When NiHf(BO3)2 (0001) in No. 148 is calculated with DFT-r2SCAN, the surface energy is 1.02 J/m2.
We ran r2SCANh on Zn2SnSiAs4 in No. 82 and found that its volume is 23.2 A^3/atom.
We ran DFT-r2SCAN on Ag7MnTiV7O8F32 in No. 1 and found that its shear elastic modulus is 11 GPa and its modulus of elasticity is 29 GPa.
We ran DD-RSH-CAM with spin-orbit coupling on CuMgBeAlS4 in No. 7 and found that its theoretical bandgap difference (lowest direct − fundamental, DD-RSH-CAM) is 0.00 eV.
When NiGaSn in No. 166 is calculated with DFT-r2SCAN, the incompressibility is 106 GPa.
We ran DFT-HSE06 on sodium peroxide in No. 189 and found that its theoretical direct band gap is 4.45 eV.
We ran DFT-r2SCAN on HfMoSi in No. 62 and found that its theoretical density is 10.18 g/cm³, its formation energy with respect to competing phases is -63 meV atom⁻¹, its cohesive energy (E_coh) is 6.29 eV/atom and its total density of states (TDOS) at EF is 0.38 per eV per atom.
When a neutral vacant oxygen site in BiRu2O6 in No. 162 is calculated with DFT-r2SCAN, the net magnetic moment of the vacancy supercell relative to the pristine supercell is 0.00 μ_B.
We ran r2SCAN+rVV10 on Li6MgTe4 in No. 227 and found that its incompressibility is 25 GPa.
When a neutral vacant oxygen site in La2ZnNiO6 in No. 14 is calculated with r2SCAN+U, the net magnetic moment of the vacancy supercell relative to the pristine supercell is 2 μ_B.
When magnesium metavanadate in No. 162 is calculated with DFT-r2SCAN, the theoretical density is 4.06 g/cm³ and the cohesive energy (E_coh) is 5.69 eV/atom.
We ran DFT-HSE06 on BeAl2SiO6 in No. 2 and found that its theoretical band gap is 5.23 eV.
When CsHf5N6 in No. 166 is calculated with DFT-r2SCAN, the volume is 13.3 A^3/atom.
When Ru4IrSi5 in No. 166 is calculated with DFT-r2SCAN, the E_f is -0.57 eV/atom.
We ran r2SCAN+rVV10 on Bi2Ge2S5 in No. 164 and found that its magnetic moment per atom is 0.00 μB/atom.
We ran DFT-r2SCAN on LuCoGa in Pnma and found that its shear elastic modulus is 49 GPa and its modulus of elasticity is 125 GPa.
When Ca2CoMoO6 in P21/c is calculated with r2SCAN+U, the volume is 11.6 A^3/atom.
We ran r2SCAN+rVV10 on Li2NbO3 in No. 71 and found that its E_f is -2.58 eV/atom.
We ran DFT-r2SCAN on Ca3Al2Hf2SiO12 in No. 98 and found that its theoretical density is 5.20 g/cm³, its formation energy with respect to competing phases is -19 meV atom⁻¹ and its cohesive energy (E_coh) is 6.75 eV/atom.
When KSc17Se25 in Cm is calculated with DFT-r2SCAN, the theoretical density is 4.07 g/cm³, the formation energy with respect to competing phases is 39 meV atom⁻¹, the cohesive energy (E_coh) is 5.00 eV/atom and the total density of states (TDOS) at EF is 0.21 per eV per atom.
When Ti2ReN4 in No. 129 is calculated with DFT-PBEsol, the volume is 10.2 A^3/atom.
When CrSi2 (P6222) is measured, the smallest direct gap is 0.67 eV (optical absorption). When hexagonal chromium disilicide is calculated with DFT-r2SCAN, the theoretical direct band gap is 0.79 eV.
We ran DFT-HSE06 on CaPoO3 in No. 33 and found that its theoretical band gap is 4.31 eV.
As measured, GeO2 (P42/mnm) has a volume of 9.23 Å³/atom (diffraction). When germanium dioxide in No. 122 is calculated with DFT-HSE06, the volume is 13.1 A^3/atom.